Q: What does HSE06 hybrid DFT give for rhombohedral Se1 Te1 W1 [R3m]?
A: The theoretical min. direct gap is 1.82 eV.

Q: What does HSE06 hybrid DFT give for anti-La2O3-type magnesium nitride?
A: The theoretical min. direct gap is 2.81 eV.
Experimentally, Mg3N2 (anti-bixbyite, Ia-3) has a band gap of 2.8 eV.

Q: What does HSE06 hybrid DFT give for cubic perovskite cesium germanium iodide?
A: The theoretical min. direct gap is 0.71 eV.
As measured, CsGeI3 (R3m) has a band gap of 1.63 eV.

Q: What does r2SCAN meta-GGA give for MgAl2GeO6 [R3]?
A: The theoretical min. direct gap is 5.09 eV.

Task: estimate the r2SCAN+D4 result for LuBr3 [R-3].
Answer: theoretical min. direct gap 4.79 eV

Q: What does r2SCAN+U give for LiGaCr4O8 [F-43m]?
A: The theoretical min. direct gap is 2.94 eV.

Q: What does HSE06 hybrid DFT give for monoclinic Al1 Ge2 O6 Rb1 [C2]?
A: The theoretical min. direct gap is 5.57 eV.

Task: estimate the HSE06 hybrid DFT result for tetragonal silicon disulfide [I4̄2d].
Answer: theoretical min. direct gap 4.33 eV

Task: estimate the DFT (PBE) result for Rb2ZrSe3 [Cmc21].
Answer: theoretical min. direct gap 1.41 eV

Task: estimate the r2SCAN meta-GGA result for cubic Cs3 H6 In1 [Fm3̄m].
Answer: theoretical min. direct gap 3.16 eV

Task: estimate the r2SCAN+rVV10 result for tetragonal Ag1 C2 Cs1 [P4₂/mmc].
Answer: theoretical min. direct gap 2.57 eV

Q: What does DFT (PBE) give for monoclinic Cl4 S1 Sm2 [C2/c] (remark: 4f levels left out)?
A: The theoretical min. direct gap is 3.54 eV.

Task: estimate the r2SCAN meta-GGA result for monoclinic NdPO₄ (neodymium phosphate) [P2₁/c] (remark: 4f levels left out).
Answer: theoretical min. direct gap 6.41 eV

Q: What does HSE06 hybrid DFT give for alpha-titanium nitride iodide [Pmmn]?
A: The theoretical min. direct gap is 0.43 eV.

Q: What does HSE06 hybrid DFT give for CaAgP [P-62m]?
A: The theoretical min. direct gap is 0.18 eV.

Q: What does HSE06 hybrid DFT give for hexagonal Cl1 Nb1 Se1 [P6₃mc]?
A: The theoretical min. direct gap is 1.95 eV.

Task: estimate the HSE06 hybrid DFT result for cubic Cs1 Rb2 S4 Ta1 [P2₁3].
Answer: theoretical min. direct gap 3.97 eV, theoretical energy gap including spin-orbit interaction 3.92 eV, theoretical density 3.67 g/cm^3 and signed distance to the hull of all other phases (positive above) 14 meV per atom

Q: What does HSE06 hybrid DFT give for orthorhombic Cs1 O1 Rb1 [Pnma]?
A: The theoretical min. direct gap is 2.61 eV.

Task: estimate the HSE06 hybrid DFT result for rhombohedral Bi3 Li1 O6 [R3].
Answer: theoretical min. direct gap 2.12 eV

Q: What does r2SCAN meta-GGA give for orthorhombic Co2 Cs1 Te2 [Cmmm]?
A: The theoretical min. direct gap is 0.58 eV.

Task: estimate the HSE06 hybrid DFT result for monoclinic copper germanium sulfide.
Answer: theoretical min. direct gap 1.24 eV
Experiment gives it a band gap of 1.59 eV (exciton photoluminescence).

Q: What does HSE06 hybrid DFT give for triclinic Br1 La1 O4 W1 [P1̄]?
A: The theoretical min. direct gap is 4.16 eV.

Q: What does HSE06 hybrid DFT give for kesterite copper zinc silicon sulfide [I4̄]?
A: The theoretical min. direct gap is 2.98 eV, the theoretical density is 3.95 g/cm^3 and the signed distance to the hull of all other phases (positive above) is -26 meV per atom.
When Cu2ZnSiS4 (orthorhombic wurtz-stannite, Pmn21) is measured, the density is 3.94 g/cm³ (observed). When Cu2ZnSiS4 (wurtz-stannite, Pmn21) is measured, the smallest direct gap is 3.32 eV (300 K).

Q: What does HSE06 hybrid DFT give for beta-lead(II) oxide [Pbcm]?
A: The theoretical min. direct gap is 3.46 eV.
Experiment gives PbO (P4/nmm) a smallest direct gap of 2.84 eV (300 K, optical absorption).

Task: estimate the r2SCAN meta-GGA result for CaFe2SiN4 [Pmn21].
Answer: theoretical min. direct gap 1.59 eV

Task: estimate the r2SCAN meta-GGA result for rhombohedral Fe2 O6 Tc1 Zn1 [R3].
Answer: theoretical min. direct gap 0.91 eV

Q: What does HSE06 hybrid DFT give for tetragonal Mg3 Po1 Se2 [I4̄m2]?
A: The theoretical min. direct gap is 2.24 eV.

Task: estimate the r2SCANh result for Cu2GaAlSe4 [I-4].
Answer: theoretical min. direct gap 1.71 eV and theoretical density 5.17 g/cm^3

Q: What does HSE06 hybrid DFT give for cubic TlI (thallium iodide) [I4̄3m]?
A: The theoretical min. direct gap is 4.04 eV.
In the lab, TlI (Cmcm) shows a band gap of 2.8 eV.

Task: estimate the HSE06 hybrid DFT result for trigonal As2 Mg2 Sr1 [P3̄m1].
Answer: theoretical min. direct gap 2.32 eV

Task: estimate the HSEsol result for cubic Ac1 As1 [Fm3̄m].
Answer: theoretical min. direct gap 0.58 eV, theoretical density 7.73 g/cm^3 and signed distance to the hull of all other phases (positive above) -395 meV per atom

Q: What does r2SCAN+U give for triclinic Fe1 Na1 O5 P1 [P1̄]?
A: The theoretical min. direct gap is 2.48 eV.